AgAlS2 (P-4m2), at 1 GPa by r2SCANh => calculated E_g 2.80 eV; vs lab value: AgAlS2 (I-42d) at ambient pressure: band gap = 3.13 eV (single crystal, room-temperature gap)
MgLu2SiO6 (R-3) by HISS => calculated E_g 7.99 eV
SrBi2O4 (R-3m), uniaxially strained by +3% along [11-20] by CAM-B3LYP => calculated E_g 5.69 eV
Mo2CoB2 (Immm), (001) biaxial strain, ε = -0.5% by HISS => calculated E_g 0.00 eV
geikielite (MgTiO3) (R-3), (11-20) biaxial strain, ε = +2% by BEEF-vdW => calculated E_g 3.40 eV; vs lab value: unstrained MgTiO3 (geikielite, R-3): band gap = 3.7 eV
chalcopyrite ZnSiAs2 (I-42d) by DD-r2SCANH => calculated E_g 1.77 eV; vs lab value: band gap = 1.7 eV (chalcopyrite, 298 K)
Sc4S (R-3m) by hybrid DFT (HSE06) => calculated E_g 0.00 eV
BaSrZn4 (P6/mmm), at the lattice parameters of BaSrAu4 by rMS-RPBEl => calculated E_g 0.00 eV